According to rVV10, Na2ZnGe2S6 in Cc, No. 9 has a theoretical direct gap E_g^dir of 1.96 eV. Experimentally, it has a band gap of 3.25 eV.
According to DD-RSH-CAM with spin-orbit coupling, Ba5Ta4O15 in P-3m1 (on the r2SCAN structure) has a theoretical direct gap E_g^dir of 5.56 eV.
At the r²SCAN-L level, the cesium copper zirconium sulfide CsCuZrS3 in Cmcm, No. 63 shows a theoretical direct gap E_g^dir of 0.83 eV. In the lab, it shows a band gap of 1.42 eV (diffuse reflectance).
According to HSEsol, Ca2Mg5Si8O22(OH)2 in C2/m has a theoretical direct gap E_g^dir of 6.88 eV.
At the r²SCAN0 level, pyrite-type PtAs2 (on the r2SCAN structure) shows a theoretical direct gap E_g^dir of 2.06 eV.
According to B3LYP, perovskite EuMnO3 has a theoretical direct gap E_g^dir of 2.61 eV.
At the vdW-DF2 level, TaCl3 in C2/m shows a theoretical direct gap E_g^dir of 0.36 eV.
According to PBEsol, the cesium mercury tin sulfide Cs2HgSn3S8 in P212121, No. 19 has a theoretical direct gap E_g^dir of 1.61 eV. Experiment gives it a band gap of 2.72 eV (orthorhombic).
According to HSEsol, lacunar spinel AlV4S8 in F-43m, No. 216 has a theoretical direct gap E_g^dir of 1.49 eV.
According to r²SCAN0, Eu3S4 in I-43d has a theoretical direct gap E_g^dir of 0.32 eV. Experimentally, it has an optical gap of 1.7 eV (Th3P4 type, optical absorption edge).
According to CAM-B3LYP, SbTeI in C2/m, No. 12 (on the r2SCAN+rVV10 structure) has a theoretical direct gap E_g^dir of 3.95 eV.
According to HSEsol, anti-ReO3 Cu3N has a theoretical direct gap E_g^dir of 1.54 eV. Experimentally, Cu3N (Pm-3m) has a smallest direct gap of 2.22 eV (film, deposited at N2 flow ratio 0.7, 5.0 Pa, Tauc plot).
At the HSE06 level, KIn(TeO3)2 in Pnma, No. 62 shows a theoretical direct gap E_g^dir of 4.29 eV.
At the r²SCANh level, K2EuGeSe5 in P21/c, No. 14 (on the r2SCAN+rVV10 structure) shows a theoretical direct gap E_g^dir of 1.07 eV. In experiments on K2EuGeSe5 (P21/c), the band gap is 1.84 eV (monoclinic).
According to DD-r²SCANH with spin-orbit coupling, CsCl-type CsI (on the r2SCAN+rVV10 structure) has a theoretical direct gap E_g^dir of 6.13 eV. Experiment gives CsI (Pm-3m) a band gap of 6.4 eV (B2 (CsCl type), at zero pressure).
At the SCAN level, MgAl2O4 spinel shows a theoretical direct gap E_g^dir of 6.23 eV.
According to B3LYP, Tl2Cu2SnS4 in Ibam (on the r2SCAN structure) has a theoretical direct gap E_g^dir of 1.92 eV.
According to HSE06, B1 BaO has a theoretical direct gap E_g^dir of 3.31 eV. Experimentally, it has a smallest direct gap of 3.98 eV (NaCl type, single crystal, 2 K, direct gap at X point).
At the r²SCAN, corrected for spin-orbit coupling level, AuTeI in P21/c, No. 14 shows a theoretical direct gap E_g^dir of 1.06 eV. As measured, it has an optical gap of 0.9 eV (approximate value, spectral reflectance).
At the LC-ωPBE level, chalcopyrite CuGaTe2 in I-42d (on the r2SCAN+rVV10 structure) shows a theoretical direct gap E_g^dir of 5.68 eV. When it is measured, the band gap is 1.23 eV (chalcopyrite).
At the PBE0 level, YAG (Y3Al5O12) in Ia-3d, No. 230 shows a theoretical direct gap E_g^dir of 7.05 eV. Experimentally, Y3Al5O12 (Ia-3d) has a band gap of 8.0 eV.
According to r²SCAN-L, beta-NaFeO2-type ZnGeN2 has a theoretical direct gap E_g^dir of 1.90 eV. Measurements on it find a band gap of 3.42 eV (powder).
According to revTPSS, the cesium copper niobium selenide Cs2CuNbSe4 in Fddd, No. 70 has a theoretical direct gap E_g^dir of 2.11 eV.
According to QSGW with the vertex, InAlP2 in I-42d (on the r2SCAN structure) has a theoretical direct gap E_g^dir of 2.61 eV. As measured, In0.5Al0.5P (zincblende random alloy, F-43m) has a smallest direct gap of 2.6 eV (film, low-temperature optical absorption).